Computed values

formula & space group & case & functional & atomic volume [A^3/atom] & measured \\
\hline
TaTiSr2O6 & P4/mmm & - & DFT-LDA & 12.1 & - \\
rock-salt titanium nitride & Fm-3m & +1% uniaxial strain parallel to [001] & DFT (PBEsol) & 9.4 & unstrained TiN (Fm-3m): volume 9.51 Å³/atom (diffraction) \\